Calculated properties

At the PBEsol level, wurtzite InP in #186 (strained +1.5% in shear between [11-20] and [0001]) (remark: without LO-TO splitting) shows a highest-frequency Γ mode without LO–TO splitting of 329 cm⁻¹. Experiment gives unstrained InP (zinc blende, F-43m) a highest zone-centre phonon of 305 cm⁻¹ (single crystal, 300 K, Raman scattering).